Simulation summary

Formula & Symmetry & Case & Theory & Result & observed \\
\hline
La₂BaO₄ & Fd3̄m & Nd substituting for La (Nd_{La}), substituted fraction x = 1/8 & DFT (PBEsol) & lattice constant a 10.37 angstrom; ⟨dNN⟩ (dopant site, 6-fold coordination) 2.373 angstrom; lattice volume change on a per-atom basis -0.881 % & - \\
Pd3Ni4Ge4 & Imm2 & - & r2SCAN meta-GGA & lattice constant a 3.805 angstrom; b lattice parameter 10.84 angstrom; cell parameter along the c axis 7.158 angstrom & - \\
cadmium tin diphosphide chalcopyrite & - & - & r2SCAN meta-GGA & lattice constant a 5.937 angstrom; cell parameter along the c axis 11.58 angstrom & a = 5.9, c = 11.52 Å \\
Nb9SeS8 & R3m & close pair & r2SCAN meta-GGA & lattice constant a 9.951 angstrom; cell parameter along the c axis 19.99 angstrom; minimum Se–Se separation 3.304 angstrom & - \\
RbNbS3 & Cm & As substituting for S (site 3 of 4), 1 in 18 & DFT (PBEsol) & lattice constant a 9.708 angstrom; b lattice parameter 13.81 angstrom; cell parameter along the c axis 6.058 angstrom; lattice volume change on a per-atom basis 0.197 % & - \\
KNaCdSnS4 & I-4 & - & HSE06 hybrid DFT & lattice constant a 6.954 angstrom; cell parameter along the c axis 9.070 angstrom; calculated density 3.191 g/cc; average nearest-neighbor distance 2.565 angstrom; shortest nearest-neighbor distance 2.392 angstrom & - \\
zinc metasilicate (ZnSiO₃) & R3m & - & r2SCAN meta-GGA & lattice constant a 3.129 angstrom; cell parameter along the c axis 16.62 angstrom; calculated density 5.002 g/cc; average nearest-neighbor distance 1.785 angstrom; shortest nearest-neighbor distance 1.667 angstrom & ZnSiO3 (ilmenite, R-3): density 5.253 g/cm³ (X-ray density, powder X-ray diffraction) \\
NbW3S7Se & Cm & - & r2SCAN+D3(BJ) & lattice constant a 25.31 angstrom; b lattice parameter 3.227 angstrom; cell parameter along the c axis 5.594 angstrom & - \\
Cu₂La₂O₅ & Cm & F substituting for O (F_{O}) (5-fold site), substituted fraction x = 1/20 & DFT (PBEsol) & lattice constant a 7.681 angstrom; b lattice parameter 15.94 angstrom; cell parameter along the c axis 5.319 angstrom; ⟨dNN⟩ at the dopant site 2.241 angstrom; lattice volume change on a per-atom basis 1.477 % & - \\
Al₂TaTi₄C₃ & R3m & - & r2SCAN meta-GGA & lattice constant a 6.151 angstrom; cell parameter along the c axis 48.50 angstrom & - \\
TiIrGe & P-62c & Nb substituting for Ti, 1 in 12 & r2SCAN meta-GGA & lattice constant a 6.851 angstrom; cell parameter along the c axis 6.867 angstrom; ⟨dNN⟩ (dopant site, 15-fold coordination) 2.999 angstrom; lattice volume change on a per-atom basis 0.396 % & - \\
ZnPd₇As₂Te₂ & I4/mmm & - & r2SCAN meta-GGA & lattice constant a 3.933 angstrom; cell parameter along the c axis 29.25 angstrom & - \\
SnGe₄Si₇ & P3m1 & - & r2SCAN meta-GGA & lattice constant a 3.957 angstrom; cell parameter along the c axis 19.47 angstrom & - \\
molybdenum(IV) oxide (MoO₂) & R3m & - & r2SCAN+D3(BJ) & lattice constant a 2.809 angstrom; cell parameter along the c axis 14.80 angstrom & - \\
Rb2NbBr4I2 & I4/mmm & - & r2SCAN meta-GGA & lattice constant a 7.667 angstrom; cell parameter along the c axis 11.20 angstrom & - \\
MoNbS₄ & - & nanosheet, +4% in-plane biaxial strain & DFT (PBEsol) & lattice constant a 3.363 angstrom; b lattice parameter 5.833 angstrom; vertical distance between the top and bottom atoms 3.026 angstrom & - \\